Simulation summary

When NaY(IO3)4 [Cc] is calculated with HSE, the computed band gap E_g is 4.61 eV.
We ran HSE on CsPbF3 [Amm2, orthorhombic] and found that its computed band gap E_g is 4.38 eV.
We ran GGA-PBEsol on La5Ge3C [P6_3/mcm, hexagonal] and found that its computed band gap E_g is 0.00 eV.
When ZrNb2 [P-3m1, trigonal] is calculated with r²SCAN, the computed band gap E_g is 0.00 eV.
Measurements on La2Os2I (P63/mmc) find a band gap of 0 eV (a metal, no gap). We ran r²SCAN+rVV10 on La2Os2I [P-6m2, hexagonal] and found that its computed band gap E_g is 0.00 eV.
As measured, NaBi (P4/mmm) has a band gap of 0 eV (a metal, no gap). We ran vdW-DF-cx on NaBi [P4/mmm, tetragonal] and found that its computed band gap E_g is 0.00 eV.
When 2H-LiTaSe2 [P63/mmc] is calculated with HSE06 with spin-orbit coupling, the computed band gap E_g is 0.99 eV.
We ran r²SCAN on In4Sn [R-3m, rhombohedral] and found that its computed band gap E_g is 0.00 eV.
When MgAs2O6 [P-31m, trigonal] is calculated with DD-r²SCANH with spin-orbit coupling, the computed band gap E_g is 6.86 eV.
Experimentally, ZrSi (phase not stated) has a band gap of 0 eV (metallic, no gap). We ran r²SCAN+rVV10 on beta-ZrSi [Cmcm, orthorhombic] and found that its computed band gap E_g is 0.00 eV.
When TlAlO2 [Fd-3m] is calculated with HSE, the computed band gap E_g is 3.44 eV.
When WOBr3 [P4_2/mnm, tetragonal] is calculated with HSE, the computed band gap E_g is 1.15 eV.
When RaAuH2 [I4/mcm, tetragonal] is calculated with r²SCAN+rVV10, the computed band gap E_g is 0.00 eV.
We ran r²SCAN+rVV10 on CaAu2Al [P6_3/mmc, hexagonal] and found that its computed band gap E_g is 0.00 eV.
We ran DD-r²SCANH with spin-orbit coupling on BaTiB2O6 [Cm] and found that its computed band gap E_g is 7.00 eV.
We ran G0W0 with spin-orbit coupling on RbTlI2 [P4/mmm] and found that its computed band gap E_g is 3.63 eV.